At the PBEsol level, Nb$_2$Ta$_2$CN$_3$ (P4/mmm) shows a density of states within about 0.2 eV of the Fermi energy of 0.463 states/eV per atom.

At the PBE+rVV10L level, CuAgO$_2$ (C2/m) ((001) plane strained biaxially by -1%) shows a density of states within about 0.2 eV of the Fermi energy of 0.340 states/eV per atom, an average v$_F$ of 2.117 10⁵ m/s, a strain-induced change in total energy of 1.201 meV/atom and a ⟨σ$_∥$⟩ (tension positive) of -1.346 GPa.

At the LDA level, Sc$_2$GeSb$_2$Se$_7$ (P$\bar{3}$m1) ((0001) plane strained biaxially by -0.75%) shows a calculated energy gap of 0.37 eV.

At the AM05 level, AlN (Fm-3m) shows a V/N of 8.3 Å^3/atom. In experiments on AlN (P63mc), the volume is 10.43 Å³/atom (diffraction).

At the PBE level, InCsTe$_3$ (P2$_1$/c) shows a calculated energy gap of 1.04 eV.

According to r2SCAN, SnNbBa$_2$O$_6$ (P4/mmm) (remark: doubtful: it includes the strain energy of another functional's geometry) has an enthalpy of formation of -2.74 eV/atom.

At the PBEsol level, ordered Mg$_{0.5}$Zn$_{0.5}$Te (P$\bar{4}$m2) ((001) plane strained biaxially by +3%) shows a lowest Γ-point phonon frequency excluding acoustic modes (imaginary reported as negative) of 56.11 cm-1.

According to r2SCAN, Hg$_6$HfMg (P$\bar{6}$m2) (ε = -2.25% along [0001], all other strain components zero) has a mean NN distance of 2.967 Å, a distance from mercury to the closest atom in its first coordination shell of 2.962 Å and a distance from mercury to the furthest atom in its first coordination sphere of 3.307 Å.

At the PBE level, PdPtSi (P$\bar{6}$2m) ((0001) plane strained biaxially by -0.5%) shows an ε$_⊥$ (normal to the (0001) plane) of 0.793 %.

According to PBEsol, HfV$_5$CN$_5$ (P3m1) has a V/N of 9.0 Å^3/atom.

At the PBE level, Sn$_2$Si (Imma) shows a density of states within about 0.2 eV of the Fermi energy of 0.109 states/eV per atom.

At the PBEsol level, Cr$_2$VZr$_4$N$_7$ (C2/m) shows a crystal density of 6.888 g cm⁻³, a mean NN distance of 2.134 Å, an a-axis length of 9.803 Å, a b lattice parameter of 4.435 Å, a c-axis length of 6.918 Å and a lattice parameter β (conventional cell) of 97.83 degrees.

According to r2SCAN, NaScPBr (R3m) has a V/N of 23.3 Å^3/atom.

According to PBEsol, NiPt (Pmmn) has a net spin moment of 0.54 μ_B/atom. Measurements on NiPt (disordered, Fm-3m) find a saturation moment per atom of 0.25 μB (disordered, vibrating sample magnetometer).

According to PET-MAD-S 1.6+D3(BJ) (machine-learned potential), wurtzite gallium phosphide has a lowest Γ-point phonon frequency excluding acoustic modes (imaginary reported as negative) of 81.01 cm-1.

At the PBE level, Ag$_3$Sb (Pm$\bar{3}$m) shows an enthalpy of formation of 0.02 eV/atom. Experimentally, Ag3Sb (phase not stated) has a formation enthalpy of -23 kJ/mol (298 K).